Simulation summary

When Y_La in monoclinic lanthanum niobate (sublattice concentration 1/4) is calculated with RPBE, the theoretical widest gap near the Fermi level is 4.016 eV and the theoretical gap between filled and empty levels is 4.016 eV. Experiment gives LaNbO4 (C2/c) an optical gap of 4.35 eV (from a fit that allows for excitons, at an unstated temperature, by diffuse reflectance, on a powder).

We ran LDA on neutral W_Mg in tetragonal strontium magnesium tungstate (40-atom host supercell) (remark: doubtful: the moment doesn't fit the electron count, so bands are partly filled on this k-mesh) and found that its theoretical widest gap near the Fermi level is 2.171 eV and its theoretical gap between filled and empty levels is 0.000 eV. When undoped Sr2MgWO6 (I4/m) is measured, the optical gap is 3.6 eV (onset of absorption, approximate).

We ran LDA on MoSSe (#187) and found that its theoretical widest gap near the Fermi level is 0.648 eV and its theoretical gap between filled and empty levels is 0.648 eV. In experiments on MoSSe (Janus 1H monolayer, P3m1), the optical gap is 1.75 eV (monolayer, 77 K, photoluminescence).

We ran PBE on Ag substituting for Cd in CdP2 (I4122) (12.5% Ag) and found that its theoretical widest gap near the Fermi level is 0.638 eV and its theoretical gap between filled and empty levels is 0.000 eV. Experiment gives undoped CdP2 (phase not stated) a band gap of 2.02 eV.

We ran PBEsol on neutral V_O (site 3 of 3) in Sn3GeO8 (#71) (24-atom host supercell) and found that its theoretical widest gap near the Fermi level is 0.893 eV and its theoretical gap between filled and empty levels is 0.893 eV.

We ran mBJ on neutral V_O (next to 2 Sb) in TaK3Sb2O9 (#164) (30-atom host supercell) and found that its theoretical widest gap near the Fermi level is 0.272 eV and its theoretical gap between filled and empty levels is 0.267 eV.

We ran HSE06@PBE on a neutral S vacancy (site 2 of 5) in Sb4SeS5 (P1) (30-atom cell) and found that its theoretical widest gap near the Fermi level is 0.536 eV and its theoretical gap between filled and empty levels is 0.536 eV.

We ran RPBE on Al5PAs4 (R3m) and found that its theoretical widest gap near the Fermi level is 1.515 eV and its theoretical gap between filled and empty levels is 1.515 eV.

We ran r²SCAN on In substituting for Sn in SnSSe (I41md) (1 in 8) and found that its theoretical widest gap near the Fermi level is 0.823 eV and its theoretical gap between filled and empty levels is 0.000 eV. As measured, SnSSe (alloy, P-3m1) has a band gap of 1.59 eV (nanostructure, diffuse reflectance).

We ran LDA on Ga_Si in zinc-blende SiGe (#216) (12.5% Ga doping) and found that its theoretical widest gap near the Fermi level is 0.238 eV and its theoretical gap between filled and empty levels is 0.000 eV. In the lab, Si0.5Ge0.5 (alloy, amorphous) shows an optical gap of 1.43 eV (film, hydrogenated a-Si,Ge:H, about 50 at.% Ge, magnetron sputtered, Tauc plot).

When a neutral S interstitial in CuBiSCl2 (Cmcm) (30-atom cell) is calculated with PBE+D3(BJ), the theoretical widest gap near the Fermi level is 0.854 eV and the theoretical gap between filled and empty levels is 0.854 eV. In the lab, undoped CuBiSCl2 (orthorhombic Cmcm) shows a band gap of 1.25 eV (powder, UV-vis-NIR diffuse reflectance).

We ran PBEsol on cuprite (cuprous oxide) and found that its theoretical widest gap near the Fermi level is 0.458 eV and its theoretical gap between filled and empty levels is 0.458 eV. In the lab, it shows a band gap of 2.1 eV (direct).

When Sn2S3Se (#26) is calculated with PBE+D3(BJ), the theoretical widest gap near the Fermi level is 0.707 eV and the theoretical gap between filled and empty levels is 0.707 eV.

We ran PBE on neutral V_Ga (site 1 of 2) in InGa2Al3N6 (indium gallium aluminum nitride) (#8) (36-atom host supercell) and found that its theoretical widest gap near the Fermi level is 1.328 eV and its theoretical gap between filled and empty levels is 0.160 eV.

When PbLi4Se2I2 (#123) is calculated with PBE, the theoretical widest gap near the Fermi level is 0.848 eV and the theoretical gap between filled and empty levels is 0.848 eV.

We ran HSE06 on HgCd2SeTe2 (#156) and found that its theoretical widest gap near the Fermi level is 0.558 eV and its theoretical gap between filled and empty levels is 0.558 eV.

When CdMgS2O8 (#38) is calculated with HSE06@PBE, the theoretical widest gap near the Fermi level is 5.783 eV and the theoretical gap between filled and empty levels is 5.783 eV.

We ran HSE06 on Zr_Sc (site 2 of 2) in LaSc2BiO6 (lanthanum scandium bismuth oxide) (#146) (25% Zr doping) and found that its theoretical widest gap near the Fermi level is 2.781 eV and its theoretical gap between filled and empty levels is 0.000 eV.

When neutral V_P (site 1 of 2) in Al6P5N (#157) (36-atom host supercell) is calculated with LDA, the theoretical widest gap near the Fermi level is 1.169 eV and the theoretical gap between filled and empty levels is 0.000 eV.

When neutral V_Cd in Mg2CdZnTe4 (magnesium cadmium zinc telluride) (#156) (32-atom host supercell) is calculated with WC, the theoretical widest gap near the Fermi level is 1.365 eV and the theoretical gap between filled and empty levels is 0.000 eV.

We ran PBE on neutral P_As (site 2 of 4) in Ga5PAs4 (#8) (30-atom host supercell) and found that its theoretical widest gap near the Fermi level is 0.767 eV and its theoretical gap between filled and empty levels is 0.767 eV. In the lab, GaP0.2As0.8 (alloy, F-43m) shows a band gap of 1.67 eV (polycrystal, 1e+17 carriers per cm³, 300 K, direct, electroreflectance).

We ran PBEsol0 on neutral P_Ga in Al2GaPAs2 (#8) (36-atom host supercell) (remark: doubtful) and found that its theoretical widest gap near the Fermi level is 1.160 eV.

We ran vdW-DF-cx on neutral Bi_Ge in GeBi2Te4 (#166) (28-atom host supercell) and found that its theoretical widest gap near the Fermi level is 0.372 eV and its theoretical gap between filled and empty levels is 0.000 eV. In experiments on undoped GeBi2Te4 (R-3m), the band gap is 0.18 eV.

We ran revPBE on In2MoO6 (indium molybdenum oxide) (#162) and found that its theoretical widest gap near the Fermi level is 2.066 eV and its theoretical gap between filled and empty levels is 2.066 eV.